Computed values

At the r2SCAN level, the (1 1 0) surface of LiIn (Pm-3m) (4.7 Å film) shows a WF of 3.58 eV.
At the PBE+D3(BJ) level, the (100) surface of Mg2ZnO3 (C2/m) (6.4 Å film) shows an IP of 5.31 eV.
According to PBE, O_i⁰ in NiSb2O4 (P4_2/mbc) (28-atom cell) (remark: not the ground state) has a computed widest gap in the density of states around EF of 0.737 eV and a computed energy separation between the highest filled and lowest empty states of 0.737 eV.
According to PBE, the (0001) surface of tantalum digermanide (P6_222) (4.5 Å film) (remark: doubtful: it includes the strain energy of another functional's geometry) has an E_surf of 1.56 J m-2.
At the PBEsol level, Va_Si⁰ in Ba3Al2Si2 (Immm) (35-atom cell, from the pure elements) shows an E_form of 2.01 eV.
At the PBEsol level, a 2D form of Al2Ga2Te2SeS shows an average nearest-neighbor distance of 2.444 Å, an out-of-plane distance between the outermost atoms of 5.250 Å, a cell parameter a of 3.877 Å, a b-axis length of 6.641 Å, a mean bond length at the Ga site for 4-fold coordination of 2.525 Å and a mean bond length at the Al site for 4-fold coordination of 2.523 Å.
At the PBEsol level, Se_Ni⁰ in LiAlNi4Se8 (I-4m2) (28-atom cell, from the pure elements) shows an E_form of 1.54 eV.
According to BLYP, a thin film exposing the (11-20) face of yttrium monoaluminate (about 8 Å thick (on the ordered crystal's own axes), with S for the outermost O) has a CBM depth below vacuum of 3.93 eV.
At the PW91 level, the (1 0 0) surface of monoclinic tungsten diphosphide (11.1 Å film) (remark: doubtful: it includes the strain energy of another functional's geometry) shows an E_surf of 1.54 J m-2.
According to PBE, HfTiV2O8 (Pm) has a mean bond length at the Ti site for 5-fold coordination of 1.910 Å and a mean bond length at the Hf site for 5-fold coordination of 2.013 Å.
At the r2SCAN level, Sn_As (site 3 of 4) in GaIn3As4 (R3m) (1 in 16) (remark: doubtful: the moment doesn't fit the electron count, so bands are partly filled on this k-mesh) shows a cell spin magnetic moment of 0.555 μB and a largest local spin magnetic moment μ_spin of 0.058 μB.
At the PBE level, the (1 0 0) surface of NbNiAl2 (I-4m2) (3.8 Å film) shows an E_surf of 1.72 J m-2.
As measured, MgTa2O6 (P42/mnm) has a volume of 11.38 Å³/atom (diffraction). At the PBE+U level, magnesium ditantalate (Amm2) shows a volume per atom of 17.6 Å3/atom.
At the PBEsol level, the (1 1 0) surface of RuIrGeSi (P4mm) (4.1 Å film) shows a WF of 5.08 eV.
At the PBE level, the (11-20) surface of lithium aluminum disulfide (R3m) (5.7 Å film) shows an IP of 6.11 eV.
At the PBE level, the (0 1 0) surface of TlGaAlP3 (Imm2) (8.0 Å film) shows an IP of 5.18 eV.
At the SevenNet-l3i5 (machine-learned potential) level, As_S (site 2 of 2) in Cd4S3Se (R-3m) (1 in 12) shows an energy of substitution of 1.52 eV.
When bulk BaO (Fm-3m) is measured, the band gap is 3.8 eV. At the LDA level, the (001) surface of rock-salt BaO (Fm-3m) (11.0 Å film) shows a computed band gap of 2.13 eV.
According to PBE0@PBE, HfSnO4 (P2_1/m) has a computed Eg^dir of 5.009 eV.
According to HSE06, In_Ge in GeSiC2 (P-4m2) (1 in 8) has a computed widest gap in the density of states around EF of 2.050 eV and a computed energy separation between the highest filled and lowest empty states of 0.000 eV.
At the vdW-DF-cx level, SrCd2PSb (P3m1) shows a computed band gap of 0.00 eV.
At the LDA level, the (11-20) surface of Al5As4Sb (R3m) (8.2 Å film) shows a CBM depth below vacuum of 4.49 eV.
At the r2SCAN+D3(BJ) level, a 2D form of diantimony tritelluride (Pnma) (1 layer) (remark: doubtful: it includes the strain energy of another functional's geometry) shows a formation energy from the elements of -0.01 eV per atom.
According to PET-OMAD-S (machine-learned potential), PtPdTe4 (P2_1/c) has a bulk modulus of 89 GPa.